Computed values

Sr-Rh-Sn compound SrRh2Sn2 in P4/nmm by PET-OMAD-S (machine-learned potential) -> mean atomic volume 21.6 Å³/atom
Co-Ni-Al compound CoNi2Al2 in R-3m by GGA-PBEsol -> mean atomic volume 11.6 Å³/atom
Pd-Ni compound PdNi6 in R-3m by GGA-PBEsol -> mean atomic volume 11.1 Å³/atom
Cs3RbLi4Si2O8 in P1 by r2SCAN meta-GGA -> mean atomic volume 15.4 Å³/atom
IrSnSe (iridium tin selenide) in P21/c by GGA-PBEsol -> mean atomic volume 20.0 Å³/atom
Cu4Al3GaSe2Te6 in P1 by MACE-MPA-0 (machine-learned potential) -> mean atomic volume 26.8 Å³/atom
MgRhZn in I4/mmm by r2SCAN meta-GGA -> mean atomic volume 15.9 Å³/atom
Hf-Ta-Au compound Hf2TaAu in P4/mmm by r2SCAN meta-GGA -> mean atomic volume 19.7 Å³/atom
Au4InPbSb2 in Fmmm by GGA-PBEsol -> mean atomic volume 23.0 Å³/atom
Pt-Au compound Pt4Au in I4/m by PET-OMAD-S (machine-learned potential) -> mean atomic volume 15.4 Å³/atom
AgInSn2 in P4/mmm by r2SCAN meta-GGA -> mean atomic volume 24.3 Å³/atom
Nb-W-Al compound NbW6Al in C2/m by PET-MAD-S 1.6 (machine-learned potential) -> mean atomic volume 16.0 Å³/atom
CsRb3Pd2H4 (cesium rubidium palladium hydride) in Amm2 by GGA-PBEsol -> mean atomic volume 23.6 Å³/atom
V4Ru8Ga3Si (vanadium ruthenium gallium silicide) in Pmmm by MACE-MPA-0 (machine-learned potential) -> mean atomic volume 13.5 Å³/atom
Au-Cu-Ag compound AuCuAg2 in P4/mmm by HSE06 hybrid DFT -> mean atomic volume 16.3 Å³/atom
Ca-Rh-Zn compound Ca2Rh2Zn in C2/c by GGA-PBEsol -> mean atomic volume 19.9 Å³/atom
Ca3V2O8 (calcium vanadium oxide) in C2/m by GGA-PBEsol -> mean atomic volume 12.8 Å³/atom
Zr2Ta6Rh in Immm by PET-OMat-S (machine-learned potential) -> mean atomic volume 18.6 Å³/atom
LiGaS2 (lithium gallium sulfide) in Cm by SevenNet-l3i5 (machine-learned potential) -> mean atomic volume 18.3 Å³/atom; vs experiment: LiGaS2 (Pna21): volume 20.01 Å³/atom (diffraction)
BaY2SeS2 in C2/m by r2SCAN meta-GGA -> mean atomic volume 25.2 Å³/atom
Ta4NbIr5 in P4/mmm by PET-OMat-S (machine-learned potential) -> mean atomic volume 16.2 Å³/atom
Si3GeC4 in Amm2 by GFN1-xTB (tight binding) -> mean atomic volume 12.1 Å³/atom
BaSrAu2P2 in I-4m2 by GGA-PBEsol (remark: doubtful: it relaxed to a cell whose proportions differ from the given one's by over 8%) -> mean atomic volume 23.6 Å³/atom
BaCu2InSe3S in Cm by MACE-MPA-0 (machine-learned potential) -> mean atomic volume 25.6 Å³/atom